First-principles data

Formula & Symmetry & Case & Theory & Remark & Result & expt. \\
\hline
Li6ZnCl8 & Fm-3m, No. 225 & - & DFT (PBE) & - & atomic volume 18.3 Å^3/atom & - \\
NbTiSiGe & Pm & - & SevenNet-0 (machine-learned potential) & - & minimum optical phonon frequency ω_min at the Γ point (imaginary modes negative) 81.46 1/cm & - \\
GaSe & - & two-dimensional crystal, +1% in-plane biaxial strain & HSE06@PBE & - & electron affinity 3.49 eV & - \\
WCS & C2/m & - & rev-vdW-DF2 & - & calculated band gap 0.00 eV & - \\
CdI2-type MgBr2 & P-3m1, No. 164 & - & PBE+D3 & - & calculated minimum vertical band gap 4.307 eV & band gap 8.2 eV \\
CdS & P63/mmc, No. 194 & uniaxial [11-20] strain of -1% & DFT (PBEsol) & doubtful & mean electronic dielectric constant ε_∞ 9.918; directionally averaged long-wavelength refractive index 3.149 & unstrained CdS (phase not stated): refractive index 2.5 (average over directions); unstrained CdS (wurtzite, P63mc): electronic permittivity 5.31 \\
Ge7Sn & P3m1 & +1.5% biaxial strain in the (0001) plane & GFN1-xTB (tight binding) & - & energy relative to the unstrained structure 3.770 meV per atom; average in-plane stress (σ_xx + σ_yy)/2 (tensile > 0) 1.622 GPa & - \\
Heusler YCu2In & Fm-3m & - & SevenNet-l3i5 (machine-learned potential) & - & isotropic aggregate V_P 3.998 km/s; transverse acoustic velocity v_T in polycrystalline form 1.874 km/s; Debye temperature derived from elastic moduli 238.1 K & - \\
ZrPtNi2Si4 & Pm, No. 6 & - & DFT (PBEsol) & - & electronic DOS in a window of about ±0.2 eV centered on the Fermi energy 0.382 states/eV per atom & - \\
InSbSe3 & Immm & - & MACE-MPA-0 (machine-learned potential) & - & formation energy -0.20 eV/atom & - \\
rock-salt ScN & - & at p = 20 GPa & DFT (PBEsol) & - & electronic DOS in a window of about ±0.2 eV centered on the Fermi energy 0.039 states/eV per atom & - \\
hexagonal Na3Sb & P63/mmc & on the lattice of Na3Bi & PET-OMat-S (machine-learned potential) & without LO-TO splitting & highest Γ-point phonon frequency 176 1/cm & - \\
ZrSi4GeN8 & I-4, No. 82 & - & DFT-LDA & - & average electron effective mass 0.55 m_0 & - \\
WMo & P2/m, No. 10 & - & DFT (PBEsol) & - & electronic DOS in a window of about ±0.2 eV centered on the Fermi energy 0.524 states/eV per atom & - \\
Rb2PtS2 & Immm, No. 71 & uniaxial [100] strain of -3.6% & DFT (PBE) & - & minimum optical phonon frequency ω_min at the Γ point (imaginary modes negative) 53.89 1/cm; mean electronic dielectric constant ε_∞ 5.214; directionally averaged long-wavelength refractive index 2.283 & - \\
NaAgI2O6 & Pc, No. 7 & - & MACE-MPA-0 (machine-learned potential) & doubtful: it relaxed to a cell whose proportions differ from the given one's by over 8% & atomic volume 18.7 Å^3/atom & - \\
CaBeTiPb2 & P4/nmm & - & WC & - & magnetic moment per atom 0.00 Bohr magnetons per atom & - \\
Zr2GeSiO8 & I-4, No. 82 & - & HSE06@PBE & - & calculated minimum vertical band gap 6.200 eV & - \\
Al4PSbAs2 & I-4 & +1.6% biaxial strain in the (110) plane & r2SCAN meta-GGA & - & (110) out-of-plane strain -0.877 % & - \\
TaNb3O8 & P2/m, No. 10 & - & optB88-vdW & - & electronic DOS in a window of about ±0.4 eV centered on the Fermi energy 0.444 states/eV per atom & - \\
ScInN2 & P4/mmm & -1% uniaxial strain along [110] & LAK & - & calculated band gap 1.27 eV & - \\
InAlN2 & Pmc21 & - & r2SCAN meta-GGA & - & atomic volume 12.8 Å^3/atom & - \\
Au & Fm-3m & - & DFT (PBEsol) & - & atomic volume 17.0 Å^3/atom & volume 16.96 Å³/atom (diffraction) \\
AlBN2 & R3m & - & GW (G0W0@PBE) & - & calculated band gap 4.57 eV & - \\